Computed values

In experiments on SrGa2Te4 (I4/mcm), the band gap is 0.93 eV (powder, 295 K, diffuse reflectance). When SrGa2Te4 (space group I422, tetragonal) is calculated with HSE06, the theoretical band gap Eg is 0.92 eV. We ran HSE06 on CsRbPdI4 (space group I-4m2, tetragonal) and found that its theoretical Eg^dir is 2.28 eV. We ran r2SCAN+rVV10 on Ca2La2C (space group R-3m, rhombohedral) and found that its magnetization M is 0.00 μB per atom. We ran the Wannier-Mott model (on r2SCAN's masses and permittivity) on Y3CHSe2 (space group P6_3/mmc, hexagonal) and found that its Wannier–Mott exciton Rydberg energy Ry* is 0.035 eV and its exciton radius in the hydrogenic Wannier-Mott model is 20.6 Å. When Cs2ThI3Cl3 (space group P31m, trigonal) is calculated with r2SCAN, the magnetization M is 0.00 μB per atom. We ran r2SCAN+rVV10 on ZrTiN2I2 (space group Pmm2, orthorhombic) and found that its density is 5.17 g/cc and its cohesive energy of the solid is 5.40 eV per atom. When brownmillerite Ca2CoFeO5 (space group Pnma, orthorhombic) is calculated with r2SCAN+U, the ΔHf is -2.29 eV per atom. We ran r2SCAN on AgCoTiS4 (space group Imma, orthorhombic) and found that its density is 4.49 g/cc, its energy relative to competing phases is 69 meV atom⁻¹ and its cohesive energy of the solid is 4.25 eV per atom. When Ni9Al2O12 (space group C2/m, monoclinic) is calculated with r2SCAN+U, the magnetization M is 0.00 μB per atom. When RbNa2H3 (space group Immm) is calculated with r2SCAN, the density is 2.03 g/cc, the energy relative to competing phases is 14 meV atom⁻¹ and the cohesive energy of the solid is 1.91 eV per atom. We ran PBEsol+DMFT at 600 K, paramagnetic on double perovskite Ca2CrReO6 (double counting: following, kelvin: 600) and found that its largest dynamically screened local magnetic moment along a single axis in the paramagnetic phase (DMFT) is 2.7 Bohr magnetons and its largest single-axis instantaneous local moment from dynamical mean-field theory is 2.91 Bohr magnetons. We ran PBE on Cs2RbMnCl5 (space group I4/mcm) and found that its site magnetic moment (max.) is 4.12 Bohr magnetons, its spontaneous magnetization is 0.00 T and its energy change from FM to the most stable non-FM ordering is 0.0 meV per magnetic atom. We ran r2SCAN+U on NaMnCl4 (space group P21/c) and found that its ΔHf is -1.51 eV per atom. When K4CrSe2Cl3 (space group P3m1) is calculated with r2SCAN+rVV10, the density is 2.96 g/cc, the energy relative to competing phases is 48 meV atom⁻¹ and the cohesive energy of the solid is 3.45 eV per atom. When BaCu2Se2 (space group Pnma, orthorhombic) is calculated with r2SCAN, the static relative permittivity is 16.8. We ran r2SCAN+U on FeTcO3 (space group Pna21) and found that its cell volume per atom is 10.5 Å³ per atom. We ran r2SCAN+rVV10 on KCd2Zn2Sb3 (space group P6_3/mmc, hexagonal) and found that its cell volume per atom is 29.0 Å³ per atom. We ran PBE on BiPd3O4 (space group Fm-3m, cubic) and found that its density is 8.42 g/cc, its energy relative to competing phases is 103 meV atom⁻¹, its cohesive energy of the solid is 3.83 eV per atom and its D(EF) is 0.55 per eV per atom. When ZrMn2FePt4 (space group P4/mmm) is calculated with r2SCAN, the ΔHf is -0.77 eV per atom. We ran r2SCAN+U+rVV10 on Mn(HCO3)2 (manganese bicarbonate) (space group C2/c, monoclinic) and found that its energy change from FM to the most stable non-FM ordering is -3.8 meV per magnetic atom. When Mg2ZnP2 (space group P3m1, trigonal) is calculated with LAK, the ΔHf is -0.60 eV per atom. We ran PBE on NaNbF6 (sodium hexafluoroniobate) (space group Fm-3m, cubic) and found that its magnetization M is 0.00 μB per atom. When V2O2(SO4)3 (space group C2, monoclinic) is calculated with r2SCAN+U+rVV10, the density is 2.77 g/cc and the energy relative to competing phases is 7 meV atom⁻¹. When VO2 (space group Pmn21) is calculated with PBE+U (remark: the magnetic order is undecided), the magnetization M is 0.33 μB per atom. When LiPd2Tl (space group Fm-3m) is calculated with PBE, the cell volume per atom is 16.7 Å³ per atom. We ran r2SCAN+rVV10 on Ba3H4Cl (space group P-31m, trigonal) and found that its ΔHf is -1.07 eV per atom. We ran PBEsol on TiCoH3 (space group Cmcm) and found that its cell volume per atom is 6.6 Å³ per atom. We ran r2SCAN on KRhP (space group P4/nmm) and found that its bulk elastic modulus is 24 GPa. When Cs2WCl6 (cesium hexachlorotungstate(IV)) (space group I4/mmm, tetragonal) (element: W) is calculated with PBEsol+U+V, the average linear-response Hubbard U is 2.22 eV, the mean linear-response V (metal–ligand) is 0.04 eV and the PBEsol+U+V d-orbital weight at the VBM is 59 %. When PbFe2F6 (space group C2/c, monoclinic) is calculated with r2SCAN+U, the site magnetic moment (max.) is 3.44 Bohr magnetons, the spontaneous magnetization is 0.72 T and the energy change from FM to the most stable non-FM ordering is 1 meV per magnetic atom. When SmZnSb2 (space group P4/nmm) is calculated with the free ion's multiplets, the effective magnetic moment of the free f ion at 300 K is 1.6 Bohr magnetons. We ran r2SCAN+U+rVV10 on LiAg8Ti4Cl24 (space group C2/m, monoclinic) (remark: the magnetic order is undecided) and found that its site magnetic moment (max.) is 0.83 Bohr magnetons, its spontaneous magnetization is 0.01 T and its energy change from FM to the most stable non-FM ordering is 0.0 meV per magnetic atom.